Within HSE06@PBE, a (11$\bar{2}$0) slab of ordered Cd$_{0.5}$Zn$_{0.5}$Se (R3m) (6.2 Å thick film) is found to have a calculated direct band gap of 2.551 eV. In the lab, bulk Cd0.5Zn0.5Se (alloy, F-43m) shows a band gap of 2.1 eV (experimental value quoted from Adachi's 2009 compilation). Within PBEsol, Ti$_{3}$GeN$_{4}$O$_{2}$ (P1) is found to have a ΔE$_{f}$ of -1.50 eV per atom. An I dopant on a Se site ($\mathrm{I_{Se}}$) (site 2 of 2) in Hf$_{2}$SSe$_{2}$Te (P3m1) (25% I doping) was studied in PBE+D3(BJ), where its average DOS within approximately ±0.4 eV of the Fermi level equals 0.274 states/eV per atom. A 2D sheet of BiSb$_{3}$Se$_{6}$ was studied in PBE, where its CBM depth below vacuum equals 4.87 eV.